Simulation summary

## GeSc2S2Te2 (I-4m2, #119)
PBE results
enthalpy of formation: -0.96 eV/atom

## VWS4 (Cmmm, #65)
HSE06 results
highest spin magnetic moment among all atomic sites: 1.449 μ_B

## WMo3S8 (Pmm2)
rev-vdW-DF2 results
orientationally averaged effective hole mass (harmonic average): 0.767 m₀

## LiAlTe2 (R3m)
PBE results
effective mass of electrons: 0.14 m₀

## Hg2SSe (P3m1, #156), biaxially strained by +1.2% in the (0001) plane
PBE+D3(BJ) results
atomic volume: 28.3 Å³ per atom

## KLiTa2O6 (Pmm2)
MACE-MPA-0 (machine-learned potential) results
B_0: 139 GPa

## Zr2CN (Pm, #6)
PBEsol results
atomic volume: 12.3 Å³ per atom

## FeSe (P4/nmm), +3% uniaxial strain along [110], other dimensions held
rev-vdW-DF2 results
remark: doubtful
mean NN distance: 2.305 Å
shortest bond length from Se to its first coordination sphere: 2.305 Å
largest Se–ligand distance in the first coordination shell: 2.305 Å

## Ga2Ca (I4_1/amd, #141)
LDA results
enthalpy of formation: -0.54 eV/atom
expt.: Ga2Ca (P63/mmc): formation enthalpy = -0.402 eV per atom (give or take 0.05, at 298 K, by liquid-gallium solution calorimetry)

## A-type yttrium sesquioxide
MACE-MPA-0 (machine-learned potential) results
atomic volume: 13.9 Å³ per atom
expt.: Y2O3 (Ia-3): volume = 14.89 Å³/atom (diffraction)

## Al4YBN6 (P3m1, #156), at 6 GPa
r2SCAN results
remark: doubtful
orientationally averaged effective hole mass (harmonic average): 0.960 m₀

## AlIn3N4 (C2/m, #12)
PET-OMat-S (machine-learned potential) results
atomic volume: 12.0 Å³ per atom

## Nb2CaBaO6 (Fm-3m, #225), in the unit cell of BaSrNb2O6
vdW-DF-cx results
electronic DOS in a window of about ±0.2 eV centered on the Fermi energy: 0.256 states/eV per atom
Voigt–Reuss–Hill shear modulus: 87.68 GPa
VRH-averaged elastic modulus E: 225.7 GPa
elastic constant C11: 350.4 GPa
elastic constant C12: 89.93 GPa
elastic constant C44: 66.94 GPa

## HgPtMg2 (P6_3/mmc, #194)
PBEsol results
mass density: 9.523 g/cm³
mean NN distance: 2.698 Å
unit-cell edge length a: 4.680 Å
lattice parameter c: 8.170 Å
mean distance between the mercury site and the 3 closest atoms: 2.702 Å

## BiBa2SbO6 (R-3, #148), biaxially strained by -0.8% in the (10-10) plane
MACE-MPA-0 (machine-learned potential) results
softest optical mode frequency at q = 0 (negative if unstable): 43.93 cm^-1

## Ni3Mn (Pm-3m, #221)
LDA results
remark: doubtful
magnetic moment: 0.97 μB per atom
expt.: saturation moment per atom = 1.015 μB (ordered, annealed 3 weeks at 470 C, extrapolated to infinite field and 0 K, specific magnetization)

## zirconium(IV) oxide (ZrO2) (Pca2_1, #29), uniaxial ε_[100] = +2.4%, ε_⊥ = 0
rigid-ion Morse (force field) results
strain energy E_s: 10.11 meV/atom
axial stress under uniaxial loading (tensile positive): 11.33 GPa

## In4AlAs5 (Cm)
PET-OMAD-S (machine-learned potential) results
softest optical mode frequency at q = 0 (negative if unstable): 45.74 cm^-1

## cristobalite-type boron arsenate, biaxially strained by -3% in the (001) plane
PBEsol results
unit-cell edge length a: 4.387 Å
lattice parameter c: 6.989 Å
mass density: 3.698 g/cm³
mean NN distance: 1.513 Å
shortest bond length from B to its first coordination sphere: 1.472 Å
largest B–ligand distance in the first coordination shell: 1.472 Å
expt.: unstrained BAsO4 (tetragonal, I-4): a = 4.467, c = 6.79 Å, density = 3.64 g/cm³ (298 K)

## TaN (P-62m), -1.5% biaxial strain in the (10-10) plane
PET-OMat-S (machine-learned potential) results
atomic volume: 11.3 Å³ per atom
expt.: unstrained TaN (P-62m): volume = 11.34 Å³/atom (diffraction)

## layered hexagonal AlN (P63/mmc), +2.4% uniaxial strain along [0001], other dimensions held
PBE results
mean NN distance: 1.912 Å
shortest bond length from N to its first coordination sphere: 1.912 Å
largest N–ligand distance in the first coordination shell: 2.144 Å

## nickelous oxide (NiO) (P4_2/mmc, #131)
PBE results
mass density: 6.168 g/cm³
mean NN distance: 1.891 Å
unit-cell edge length a: 2.832 Å
lattice parameter c: 5.015 Å
mean distance between the nickel site and the 4 closest atoms: 1.891 Å
expt.: NiO (bunsenite, Fm-3m): density = 6.808 g/cm³

## Cu2AgNi (P4mm, #99)
PBEsol results
remark: doubtful
electronic DOS in a window of about ±0.2 eV centered on the Fermi energy: 0.546 states/eV per atom

## Ti3NbSi2C2 (Pmmm), at 16 GPa
PBE results
atomic volume: 12.1 Å³ per atom